First-principles data

Within DFT (r2SCAN), olivine-type Mg$_2$GeSe$_4$ is found to have a total magnetic moment per atom of 0.00 Bohr magnetons per atom. hexagonal YRhP in P6$_3$/mmc was studied in DFT (r2SCAN), where its total magnetic moment per atom equals 0.00 Bohr magnetons per atom. trigonal Cd$_5$Se$_4$I$_2$ in P-3m1 was studied in optB86b-vdW, where its total magnetic moment per atom equals 0.00 Bohr magnetons per atom. tetragonal TaVTe in P4/nmm was studied in r2SCAN+rVV10, where its total magnetic moment per atom equals 0.00 Bohr magnetons per atom. Within r2SCAN+rVV10, tetragonal KAcPo$_2$ in P4/mmm is found to have a total magnetic moment per atom of 0.00 Bohr magnetons per atom. Within DFT-PBEsol, tetragonal ZrNiPd$_2$ in P4/mmm is found to have a total magnetic moment per atom of 0.00 Bohr magnetons per atom. tetragonal BaRuBH in P4/nmm was studied in DFT (r2SCAN), where its total magnetic moment per atom equals 0.00 Bohr magnetons per atom. rhombohedral AlSi$_6$P in R3m was studied in DFT (r2SCAN), where its total magnetic moment per atom equals 0.00 Bohr magnetons per atom. Within DFT (r2SCAN), intermetallic DyPd2Sn in No. 194 (remark: 4f moments left out) is found to have a total magnetic moment per atom of 0.00 Bohr magnetons per atom. monoclinic Ag$_4$CuI$_4$Br in P2$_1$ was studied in r2SCAN+rVV10, where its total magnetic moment per atom equals 0.00 Bohr magnetons per atom. tetragonal MoAs in I4$_1$md was studied in r2SCAN+rVV10, where its total magnetic moment per atom equals 0.00 Bohr magnetons per atom. Within DFT (r2SCAN), tetragonal Tm$_2$CuO$_4$ in I4/mmm (remark: 4f moments left out) is found to have a total magnetic moment per atom of 0.00 Bohr magnetons per atom. Within r2SCAN+rVV10, trigonal RbSn$_2$F$_3$ in P-3m1 is found to have a total magnetic moment per atom of 0.00 Bohr magnetons per atom. Within DFT (r2SCAN), PtCu3Be4 in Im-3m is found to have a total magnetic moment per atom of 0.00 Bohr magnetons per atom. ThNF in R-3m was studied in r2SCAN+rVV10, where its total magnetic moment per atom equals 0.00 Bohr magnetons per atom. Within r2SCAN+D4, cinnabar-type HgSe is found to have a total magnetic moment per atom of 0.00 Bohr magnetons per atom. Within DFT (r2SCAN), trigonal NaCaFeF$_6$ in P3 is found to have a total magnetic moment per atom of 0.00 Bohr magnetons per atom. tetragonal NaLiSO$_4$ in I-4 was studied in DFT (r2SCAN), where its total magnetic moment per atom equals 0.00 Bohr magnetons per atom. Within DFT (r2SCAN), NaLaRhH5 in P4/nmm is found to have a total magnetic moment per atom of 0.00 Bohr magnetons per atom. Within r2SCAN+rVV10, tetragonal Pd$_4$Zn$_3$I in I4/mmm is found to have a total magnetic moment per atom of 0.00 Bohr magnetons per atom. tetragonal Sc$_2$TiPt$_3$ in P4/mmm was studied in DFT (r2SCAN), where its total magnetic moment per atom equals 0.00 Bohr magnetons per atom. orthorhombic W$_2$CoB$_2$ in Immm was studied in DFT (r2SCAN), where its total magnetic moment per atom equals 0.00 Bohr magnetons per atom. tetragonal AuInO$_2$ in I-42d was studied in DFT-PBEsol, where its total magnetic moment per atom equals 0.00 Bohr magnetons per atom. quaternary Heusler MnCoNiSn was studied in DFT (r2SCAN), where its total magnetic moment per atom equals 1.49 Bohr magnetons per atom. Measurements on it find a saturation moment per atom of 1.2 μB (5 K, magnetisation isotherm to 50 kOe).